Simulation summary

Compound, Symmetry, System, Method, Remark, Result, experiment
Ga2TeSe, P3m1, "sheet, 1 layer", HSE06@PBE, -, theoretical lowest direct bandgap 1.920 eV, "GaTe0.5Se0.5 (alloy, monoclinic, C2/m): band gap = 1.8 eV (nanostructure, photoluminescence)"
Ni2GaBi, Pmn21, "(100) slab, d_slab = 6.1 Å", LDA, "doubtful: the k-mesh, or the interpolation on it, may be too coarse", D(E) averaged from about 0.2 eV below to about 0.2 eV above E_F 0.730 states/eV per atom, -
V6HgGe, Pm-3, -, r2SCAN, doubtful, D(E) averaged from about 0.4 eV below to about 0.4 eV above E_F 1.316 states/eV per atom, -
K2RbTi3P3Br6, P-62m, -, SevenNet-l3i5 (machine-learned potential), -, formation enthalpy -1.17 eV/atom, -
GaTaC2, R3m, "(11-20) slab, d_slab = 8.6 Å", SCAN, -, electron affinity 3.66 eV, -
CuAsS, -, "(001) film, about 11 Å thick, with Ag for the outermost As", PBEsol, -, mean NN distance 2.240 angstrom; thickness between the outermost atoms 8.651 angstrom; distance from a substituent to the closest unsubstituted atom of the slab 2.373 angstrom, -
MgZnF4, Cmmm, "In substituting for Zn, 1 in 4", PBE, "doubtful: the moment doesn't fit the electron count, so bands are partly filled on this k-mesh", net spin magnetic moment per cell 0.531 μ_B; maximum site-projected spin moment 0.237 μ_B, -
MnFeNi2, Pmmm, -, MACE-MPA-0 (machine-learned potential), not the ground state, K_0 153 GPa, -
Bi4P4TeS5, P2/m, -, PBEsol, doubtful: the cell and its end members may not have kept one structure, mixing energy relative to Bi2P2Te3 and Bi2P2S3 in the R-3m structure 36.14 meV atom⁻¹, -
tetragonal tungsten disilicide, -, "Mo-for-W substitution, -2.4% (001) epitaxial strain, dopant fraction 1/9", RPBE, -, D(E) averaged from about 0.4 eV below to about 0.4 eV above E_F 0.141 states/eV per atom, -
germanium dioxide (GeO2), P6422, -, r2SCAN, -, cell volume per atom 16.3 Å^3/atom, GeO2 (P42/mnm): volume = 9.23 Å³/atom (diffraction)
WMoS3Se, Cm, "sheet, 2 layers", r2SCAN+D3(BJ), -, conduction-band effective mass 0.40 m_e, -
BaCu2As2, I4/mmm, "Co-for-Cu substitution, 1 in every 10 substituted", PBEsol, -, substitution energy E_sub -0.20 eV, -
hcp Pd, P63/mmc, "(10-10) surface, 9.6 Å film", PBE, -, D(E) averaged from about 0.2 eV below to about 0.2 eV above E_F 1.777 states/eV per atom, -
Pt2Ni2Ga3Al3, Pm, -, PET-OMat-S (machine-learned potential), -, formation enthalpy -0.64 eV/atom, -
Mn3Ir, P63/mmc, -, PBE, -, D(E) averaged from about 0.2 eV below to about 0.2 eV above E_F 1.035 states/eV per atom, -
NbMoN2, P-6m2, "(11-20) slab, d_slab = 8.9 Å", PBE, -, D(E) averaged from about 0.2 eV below to about 0.2 eV above E_F 0.427 states/eV per atom, -
zinc blende silicon carbide, -, -, PET-OMat-S (machine-learned potential), -, formation enthalpy -0.27 eV/atom, "formation enthalpy = -65.3 kJ/mol (β, cubic, 298 K)"
silica (SiO2), -, "(001) film, ~9 Å thick, outermost O replaced by Te", rev-vdW-DF2, -, VBM depth below vacuum 5.75 eV, -
titanium trisulfide (TiS3), P21/m, "sheet, 2 monolayers", PBE+D3(BJ), -, electron affinity 5.11 eV, -
InGaAsSb, P3m1, "(11-20) slab, d_slab = 6.4 Å", B3LYP, -, electron affinity 3.88 eV, -
Ba2CaPbNb4O12, I4/mmm, -, PBEsol, -, "D(E) averaged from about 0.4 eV below to about 0.4 eV above E_F 0.265 states/eV per atom; Hill-averaged shear modulus G_H 71.50 GPa; VRH Young's modulus 190.5 GPa; ω_max(Γ) of the simulation cell 710.5 cm^-1; isotropic Poisson ratio (VRH) 0.332; speed of sound (longitudinal, polycrystalline) 6.460 km/s", -
SbNbS4, P-6m2, "Mo substituting for Nb, 1 in 4", MACE-MPA-0 (machine-learned potential), doubtful: it includes the strain energy of another functional's geometry, substitution energy E_sub 0.74 eV, -
FePtNi2, Cmmm, "Pd substituting for Ni, 25% Pd", PBEsol, -, D(E) averaged from about 0.4 eV below to about 0.4 eV above E_F 1.004 states/eV per atom; spin polarization near E_F -53.91 %; net spin magnetic moment per cell 8.779 μ_B; maximum site-projected spin moment 2.985 μ_B, -
orthorhombic germanium monosulfide, -, "sheet, 2 monolayers", r2SCAN+rVV10, -, electron affinity 3.46 eV, GeS (Pnma): electron affinity = 4.11 eV (photoemission ionisation energy minus band gap)
L1₁-ordered PtCu, -, "(10-10) slab, d_slab = 4.7 Å", r2SCAN, -, D(E) averaged from about 0.2 eV below to about 0.2 eV above E_F 0.832 states/eV per atom, -
NaLiAl2O4, C2/m, "(010) slab, d_slab = 4.3 Å", PBE, -, electron affinity 2.60 eV, -
FeMoPSb, Pm, -, MACE-MPA-0 (machine-learned potential), -, K_0 133 GPa, -
L12-ordered AgAu3, -, -, MACE-MPA-0 (machine-learned potential), -, formation enthalpy -0.04 eV/atom, -
In3PAsSb, Imm2, "(100) slab, d_slab = 8.9 Å", r2SCAN, -, VBM depth below vacuum 4.91 eV, -
Pb2SSe, P4/mmm, -, TPSS, -, theoretical lowest direct bandgap 0.179 eV, "PbS0.5Se0.5 (alloy, Fm-3m): band gap = 0.33 eV (300 K)"
Al3GaSe4, -, sheet, AM05, -, conduction-band effective mass 0.49 m_e, -